Simulation summary

[PBEsol] YAsTe in P4/nmm, No. 129, at a pressure of 3 GPa (remark: without LO-TO splitting): highest optical phonon frequency at Γ = 209 cm⁻¹
[r2SCAN] zirconium(IV) selenide (ZrSe2) in P2_1/m, No. 11 (remark: without LO-TO splitting): highest optical phonon frequency at Γ = 238 cm⁻¹
[r2SCAN] ZrCo2P2 in P-3m1, No. 164, uniaxial strain ε = +1% along [11-20] (remark: without LO-TO splitting): highest optical phonon frequency at Γ = 403 cm⁻¹
[PBEsol] Ga2AlBSb4 in R3m, No. 160 (remark: without LO-TO splitting): highest optical phonon frequency at Γ = 539 cm⁻¹
[PBEsol] YSc2S3 in P-3m1, No. 164 (remark: without LO-TO splitting): highest optical phonon frequency at Γ = 320 cm⁻¹
[r2SCAN] wolframite-type indium orthovanadate in P2/c, No. 13, biaxially strained by +1.5% in the (100) plane (remark: without LO-TO splitting): highest optical phonon frequency at Γ = 819 cm⁻¹; vs measured: unstrained InVO4 (Cmcm): highest zone-centre phonon 918 cm⁻¹ (Raman)
[PBEsol] Ti4V2C3 in P31m, No. 157 (remark: without LO-TO splitting): highest optical phonon frequency at Γ = 682 cm⁻¹
[r2SCAN+D3(BJ)] CuZnCl3 in Cmc2_1, No. 36 (remark: without LO-TO splitting): highest optical phonon frequency at Γ = 316 cm⁻¹
[PET-OMAD-S (machine-learned potential)] GaB2P3 in P3m1 (remark: doubtful: the cell isn't fully relaxed; without LO-TO splitting): highest optical phonon frequency at Γ = 746 cm⁻¹
[LDA] SnTiGe2Te2 in P4mm, No. 99, uniaxial strain ε = +2.4% along [001] (remark: without LO-TO splitting): highest optical phonon frequency at Γ = 211 cm⁻¹
[PBEsol] BaCa3S4 in Cmmm, No. 65, shear strain of +3% between the [001] and [100] directions (remark: without LO-TO splitting): highest optical phonon frequency at Γ = 277 cm⁻¹
[PBEsol] eta-AuSn4 in Ccce, No. 68, uniaxial ε_[001] = +1.6%, ε_⊥ = 0 (remark: without LO-TO splitting): highest optical phonon frequency at Γ = 135 cm⁻¹
[PET-OMat-S (machine-learned potential)] Zr3Au2Cd in P4/mmm, No. 123 (remark: without LO-TO splitting): highest optical phonon frequency at Γ = 171 cm⁻¹
[EAM (force field)] ZrNi5 in Cmmm, No. 65, uniaxial strain ε = +0.8% along [010] (remark: without LO-TO splitting): highest optical phonon frequency at Γ = 315 cm⁻¹
[PET-OMAD-S (machine-learned potential)] InBiO4 in P2/c, +1.5% biaxial strain in the (001) plane (remark: without LO-TO splitting): highest optical phonon frequency at Γ = 623 cm⁻¹
[r2SCAN] vanadium(II) selenide (VSe) in P6_3/mmc, No. 194, uniaxial strain ε = +1% along [0001] (remark: not the ground state; without LO-TO splitting): highest optical phonon frequency at Γ = 249 cm⁻¹